Simulation summary

compound; symmetry; case; method; remark; volume [Å^3/atom]; measured
ordered AlP0.5As0.25Sb0.25; R3m; -; PET-OMat-S (machine-learned potential); -; 23.6; -
Mg3Cu6AlGa2; C2/m; -; PBEsol; -; 13.8; -
Pd5Ni; P4/mmm; -; r2SCAN; -; 14.3; -
W3Te2S4; P1; -; r2SCAN+rVV10; -; 21.0; -
ordered Mg0.5Cd0.25Zn0.25Se0.5S0.5; Cm; -; r2SCAN; -; 24.2; -
In4GaP4As; Imm2; -; PET-OMat-S (machine-learned potential); -; 25.9; -
Ti2WNi; P4/mmm; -; OFR2; -; 14.5; -
In2Ga3AlNP5; Cm; -; r2SCAN; -; 20.3; -
MgGa2SiN4; I-42m; -; r2SCAN; -; 11.0; -
YFCl2; P6_3/mmc; -; HSE06+D3; -; 21.7; -
ordered Cd0.5Zn0.5Se0.5Te0.5; I2_12_12_1; under 4 GPa pressure; Stillinger-Weber (force field); -; 26.4; -
ilmenite-type ZnSnO3; -; (0001) biaxial strain, ε = +1.5%; SevenNet-l3i5 (machine-learned potential); -; 12.1; -
ordered Mg0.5Hg0.5SnP2; I-4; -; PBEsol; -; 24.9; -
TeO2; Fdd2; -; PBEsol; doubtful: it relaxed to a cell whose proportions differ from the given one's by over 8%; 15.6; TeO2 (P41212): volume 14.70 Å³/atom (diffraction)
ZrTa2Ru6In3; Cmmm; -; MACE-MPA-0 (machine-learned potential); -; 16.7; -
Sn3SeS5; R3; -; rVV10; -; 24.2; -
ordered Cs0.5Rb0.5AuO2; Amm2; -; PBEsol; -; 23.0; -
KHfF5; Immm; -; PBEsol; doubtful: two programs disagree under PBEsol; 19.8; -
ordered InP0.75Sb0.25; R3m; -; HSE06; -; 27.9; -
Ba2MnTeO6; Fm-3m; (001) biaxial strain, ε = +1.5%; r2SCAN; not the ground state; 14.1; unstrained Ba2MnTeO6 (Fm-3m): volume 13.84 Å³/atom (100 K, diffraction)
LaSnO; P4/nmm; -; HISS+SOC; -; 23.2; -
Sc2FeRuIn2; Amm2; -; optB86b-vdW; -; 17.6; -
Pd3PtAg2S6; P-3m1; -; r2SCAN; -; 18.6; -
AlBN2; R3m; uniaxial strain ε = -1.5% along [0001]; PBEsol; -; 8.1; -
InVO2; R-3m; -; r2SCAN; -; 13.0; -
ordered In0.75Al0.25Sb; R3m; -; r2SCAN; -; 33.7; -
CaZn2WAs4; I-42m; -; r2SCAN+SOC; -; 25.4; -
H5NCl2; Imm2; at 2 GPa; rVV10; -; 12.5; -
Cd3AlB8; P6/mmm; -; HSE06; -; 10.4; -
Au3BiSe4; I-42m; -; PBEsol; -; 27.0; -
BaCa5Sr3Mg3; Cmm2; -; PET-MAD-S 1.6 (machine-learned potential); -; 42.4; -
Sc6Sn2C; Fm-3m; -; LAK; -; 21.3; -